MoTlF6 (R-3): theory against experiment

### Lattice constant a
| source | value | notes |
|---|---|---|
| PBEsol | 6.141 Å | calculated |
| lab | 7.631 Å | powder XRD |